DFT results

At the rev-vdW-DF2 level, Bi₂RuFeO₆ (bismuth ruthenium iron oxide) [Pmm2] (-0.5% biaxial strain in the (100) plane) (remark: doubtful) shows a longest distance from O to its first shell of neighbours of 2.266 Å and a strain normal to the (100) plane of 0.438 %.

According to DFT (LDA), PtBi₂ intermetallic [P31m] (-4.5% biaxial strain in the (0001) plane, other dimensions held) has a density of states within about 0.2 eV of the Fermi level of 0.344 states/eV per atom, an energy relative to the unstrained cell of 70.18 meV/atom and a mean in-plane stress, positive in tension of -11.16 GPa.

According to DFT-PBE, Mn2FeCo [Pmm2] (+2% uniaxial strain along [001]) (remark: doubtful) has a volume of 10.5 Å³ per atom.

According to DFT-PBE, MnCoNi₂ intermetallic [Pmmm] has a density of 8.544 g/cm³, a mean distance to the nearest neighbour of 2.479 Å, a lattice constant a of 2.512 Å, a lattice constant b of 3.556 Å, a lattice constant c of 5.031 Å and a mean distance from the Ni site to its 12 nearest neighbours of 2.514 Å.

At the DFT-PBEsol level, ZnO [P42/mnm] (+1% biaxial strain in the (001) plane) (remark: without LO-TO splitting) shows a top optical phonon of 571 cm⁻¹. As measured, ZnO (P63mc) has a highest zone-centre phonon of 552 cm⁻¹ (the silent B1 mode, at 10 K, by inelastic neutron scattering, on a single crystal).

At the DFT-r2SCAN level, Cd₆SSe₂Te₃ [P3m1] (remark: doubtful) shows a volume of 31.4 Å³ per atom.

At the DFT-r2SCAN level, TaNbCl8 [P422] (remark: doubtful: the gap is so narrow that the bands may be crossed or inverted) shows a theoretical band gap of 0.11 eV.

At the DFT-PBE level, tetragonal FeSi₂ (-0.75% uniaxial strain along [100]) shows a volume of 12.6 Å³ per atom. In the lab, unstrained FeSi2 (P4/mmm) shows a volume of 12.47 Å³/atom (diffraction).

At the DFT-r2SCAN level, Ga₂InP₃ (gallium indium phosphide) [P3m1] (-0.75% biaxial strain in the (0001) plane) shows a lattice constant a of 3.928 Å, a lattice constant c of 9.775 Å, a density of 4.414 g/cm³, a mean distance to the nearest neighbour of 2.381 Å, a shortest distance from In to its first shell of neighbours of 2.478 Å and a longest distance from In to its first shell of neighbours of 2.546 Å.

At the PBE+D3(BJ) level, TaWS₂Se₂ [P3m1] (+2.4% uniaxial strain along [1-100], other dimensions held) shows an energy relative to the unstrained cell of 6.357 meV/atom and a uniaxial stress, positive in tension of 4.471 GPa.

According to DFT-PBE, Si3Ge2Sn [P3m1] (+1% uniaxial strain along [0001]) has a mean transverse strain of -0.190 %.

According to AM05, GeSiN₂O [Cc] (at 6 GPa) has a theoretical band gap of 3.82 eV.

At the GFN1-xTB (tight binding) level, ordered Ga₀.₅Al₀.₅As [P3m1] (+0.75% biaxial strain in the (0001) plane) shows a volume of 23.1 Å³ per atom.

At the PET-MAD-S 1.6 (machine-learned potential) level, zinc-blende AlP [F4̄3m] (-1.2% biaxial strain in the (110) plane) (remark: without LO-TO splitting) shows a top optical phonon of 446 cm⁻¹. Measurements on unstrained AlP (zincblende, F-43m) find a zone-centre TO phonon of 54.5 meV, or 440 cm⁻¹.

At the DFT-HSE06 level, Ca₂TiSnO₆ (calcium titanium tin oxide) [Fm3̄m] shows a theoretical band gap of 4.88 eV.

At the SevenNet-0 (machine-learned potential) level, calcite-type FeCO₃ (-2% biaxial strain in the (11-20) plane) shows a volume of 10.0 Å³ per atom. As measured, unstrained FeCO3 (R-3c) has a volume of 9.76 Å³/atom (diffraction).

At the DFT-r2SCAN level, Ta2W2Ge3Si5 [Pm] (+1.2% uniaxial strain along [001]) shows a density of states within about 0.4 eV of the Fermi level of 0.243 states/eV per atom, an energy relative to the unstrained cell of 2.568 meV/atom and a uniaxial stress, positive in tension of 4.837 GPa.

According to DFT-PBE, ordered Al₀.₂Sc₀.₈N [R3̄m] (+2% biaxial strain in the (0001) plane, other dimensions held) has an energy relative to the unstrained cell of 13.71 meV/atom and a mean in-plane stress, positive in tension of 9.678 GPa.

At the DFT-PBEsol level, NaCrSe2 [R-3m] (+1.5% uniaxial strain along [1-100]) shows a volume of 20.3 Å³ per atom. Experiment gives unstrained NaCrSe2 (R-3m) a volume of 20.50 Å³/atom (300 K, diffraction).

According to mBJ, Al4Sb3As [P-43m] has a theoretical smallest direct gap of 1.603 eV.

According to optB88-vdW, OsSbS [P2₁/c] has a volume of 19.4 Å³ per atom.

According to DFT-r2SCAN, MoSiC₂ [P6₃mc] (at 6 GPa) has a density of states at the Fermi level of 0.299 states/eV per atom.

According to MACE-MPA-0 (machine-learned potential), LaLuTi2O6 [P4/mmm] has a lowest optical phonon at the zone centre (negative if imaginary) of -229.6 cm⁻¹.

According to DFT-PBEsol, Ba₂TiPbO₆ (barium titanium lead oxide) [Fm3̄m] (remark: doubtful) has a hole mass (harmonic mean over directions) of 1.123 m_e.